Calculated properties

TlHfS2F(1 0 0) [#11], thickness t = 15.0 Å by HISS+SOC → theoretical band-gap energy 2.67 eV
rutile SnO2 [P42/mnm], (101) surface, 8.0 Å film by DFT-HSE06 → theoretical band-gap energy 2.28 eV [observed: bulk SnO2 (P42/mnm): band gap = 3.5 eV (approximate)]
Hf4RhCu [P4/mmm], (101) surface, 12.2 Å film by DFT-HSE06 → theoretical band-gap energy 0.00 eV
GaGeSe [#12] by r²SCAN+rVV10 → theoretical band-gap energy 0.64 eV
Bi2Se3 [R-3c], (0001) surface, 13.0 Å film by DFT-HSE06 → theoretical band-gap energy 1.38 eV [observed: bulk Bi2Se3 (rhombohedral alpha, R-3m): band gap = 0.35 eV]
Ti2PtNi2, (100)-oriented slab, around 10 Å in thickness, indices relative to the ordered structure's axes, outermost Ni exchanged for Co by DFT-HSE06 → theoretical band-gap energy 0.00 eV
Zr3Ir2PdAl3, (10-10) film, about 12 Å thick (on the ordered crystal's own axes), with Ta for the outermost Zr by DFT-HSE06 → theoretical band-gap energy 0.00 eV
MgCo3Al2(1 1 0) [#123], thickness t = 8.1 Å by DFT-PBEsol → theoretical band-gap energy 0.00 eV
Hf3NbCN2 [#44] by WC → theoretical band-gap energy 0.00 eV
Fr2TeS2 [#36] by DFT-PBEsol → theoretical band-gap energy 1.14 eV
TlO3Cl(11-20) [#160], thickness t = 6.0 Å by HSEsol → theoretical band-gap energy 5.69 eV
Y2Al3Si2(0 0 1) [#12], thickness t = 19.3 Å by r²SCAN+SOC → theoretical band-gap energy 0.00 eV
CsLaSTe(11-20) [#160], thickness t = 8.9 Å by DFT-HSE06 → theoretical band-gap energy 2.73 eV
NpPd2Si2(1 0 0) [#139], thickness t = 4.0 Å by DFT-HSE06 (remark: not the ground state) → theoretical band-gap energy 0.00 eV
ordered ScAs0.5Sb0.5 [#123] by HISS+SOC → theoretical band-gap energy 0.00 eV
In2Ga2BAs5 [#8] by HSEsol → theoretical band-gap energy 0.76 eV
Mg2Cd3S2Se3 [#8] by DFT-r2SCAN → theoretical band-gap energy 1.71 eV
MgIr2In(1 1 0) [#225], thickness t = 11.1 Å by HISS → theoretical band-gap energy 0.00 eV
Rb2NbCl6(1 1 1) [#225], thickness t = 11.5 Å by WC → theoretical band-gap energy 0.00 eV
Ba3LaO4(0 1 0) [#12], thickness t = 5.7 Å by DFT-PBEsol → theoretical band-gap energy 0.00 eV
Sn2MnTe4(1 1 0) [#12], thickness t = 11.7 Å by PBEsol+DMFT → theoretical band-gap energy 0.00 eV
PtB, (100) film, about 8 Å thick, with Pd for the outermost Pt by DFT-HSE06 → theoretical band-gap energy 0.00 eV
In4GaTe5 [Immm], (010) surface, 6.1 Å film by HSE12s → theoretical band-gap energy 0.00 eV
Rb3K2AgSb2(10-10) [#166], thickness t = 8.7 Å by DFT-PBEsol → theoretical band-gap energy 0.00 eV
Co2Pt3Cu [#123] by HSE12 → theoretical band-gap energy 0.00 eV
dititanium nitride(10-11) [#162], thickness t = 12.9 Å by HISS → theoretical band-gap energy 0.00 eV
ZrSiGe [#6] by DFT-HSE06 → theoretical band-gap energy 0.00 eV
Cd3Zn2S2Se3(11-20) [#160], thickness t = 6.1 Å by DFT-HSE06 → theoretical band-gap energy 2.66 eV
LuH2O2Cl(0 1 0) [#11], thickness t = 6.9 Å by DFT-HSE06 → theoretical band-gap energy 5.95 eV
InAl2C(10-10) [#194], thickness t = 13.5 Å by DFT-HSE06 → theoretical band-gap energy 0.00 eV
Ni4TiSi3 [#35] by DFT-HSE06 → theoretical band-gap energy 0.00 eV
Sr2Sn3O8(1 1 0) [#12], thickness t = 11.1 Å by HISS → theoretical band-gap energy 4.45 eV